Simulation summary

| compound | space group | case | measured | method | theoretical electronic band gap [eV] |
|---|---|---|---|---|---|
| monoclinic tin niobate (SnNb2O6) | C2/c, #15 | r²SCAN-relaxed geometry | band gap 2.4 eV | QSGW with the vertex | 3.31 |
| tetragonal Cu4O3 | I41/amd, #141 | r²SCAN-relaxed geometry | Cu4O3 (I41/amd): band gap 1.34 eV (film, UV-visible transmission) | r2SCANh | 1.83 |
| tetragonal KAg2SbS4 | I-42m, #121 | geometry optimized at the r²SCAN+rVV10 level | - | DD-r2SCANH with spin-orbit coupling | 1.64 |
| cubic sodium tungstate | - | - | - | r2SCAN0 | 7.99 |
| orthorhombic K3Cu3Th2S7 | Cmcm, #63 | r²SCAN-relaxed geometry | optical gap 2.49 eV (at an unstated temperature, by optical spectroscopy) | LAK | 1.75 |
| chalcopyrite ZnGeAs2 | I-42d | - | band gap 1.15 eV | HSE06 | 1.04 |
| rhombohedral bismuth ferrite | - | - | - | revTPSS | 1.19 |
| C-type yttria | - | r²SCAN-relaxed geometry | band gap 5.7 eV | evGW0 | 6.44 |